When AlScN2 in C2/m (+1.5% biaxial strain in the (100) plane) is calculated with SevenNet-l3i5 (machine-learned potential), the volume per atom is 10.4 Å³/atom. When PSN (Pb₂ScNbO₆) in P4/mmm is calculated with DFT-PBEsol, the volume per atom is 13.3 Å³/atom. We ran DFT-PBEsol on BiInSe₂ in R3m and found that its volume per atom is 28.2 Å³/atom. We ran DFT-PBEsol on KTlZn2F6 in Fm-3m and found that its volume per atom is 13.6 Å³/atom. When Sn₂Ge₇CSi₂ in P1 is calculated with DFT-r2SCAN, the volume per atom is 21.9 Å³/atom. When Cd3S2Se in P-4m2 is calculated with Stillinger-Weber (force field), the volume per atom is 25.8 Å³/atom. We ran DFT-HSE06 on ZnPdLaGe₂ in I-4m2 ((110) biaxial strain, ε = +2%) and found that its volume per atom is 19.8 Å³/atom. When Ga₂Sb in P6₃/mmc is calculated with SCAN, the volume per atom is 21.6 Å³/atom. We ran DFT-PBEsol on zircon-type hafnium(IV) silicate ((001) biaxial strain, ε = +1%) and found that its volume per atom is 10.9 Å³/atom. As measured, unstrained HfSiO4 (I41/amd) has a volume of 10.73 Å³/atom (diffraction). When MnSr₂TeO₆ in I4/m is calculated with DFT-HSE06 (remark: not the ground state), the volume per atom is 13.0 Å³/atom. When Sc₄CNO₂ in I4/mmm is calculated with MACE-MPA-0 (machine-learned potential), the volume per atom is 11.6 Å³/atom. We ran DFT-PBEsol on NiFeLa₂O₆ in R-3 and found that its volume per atom is 11.1 Å³/atom. When TaCuGeSi in P4/nmm is calculated with DFT-HSE06, the volume per atom is 14.5 Å³/atom. We ran DFT-PBEsol on Zn₃Au₂ in P-3m1 and found that its volume per atom is 16.9 Å³/atom. When ditantalum pentoxide (Ta₂O₅) in C2/m ((100) biaxial strain, ε = +1%) is calculated with r2SCAN+D3(BJ)-ATM+SOC, the volume per atom is 17.2 Å³/atom. Measurements on unstrained Ta2O5 (Pmmm) find a volume of 12.73 Å³/atom (diffraction). When Bi₂YLu in C2/m is calculated with DFT-HSE06, the volume per atom is 30.7 Å³/atom.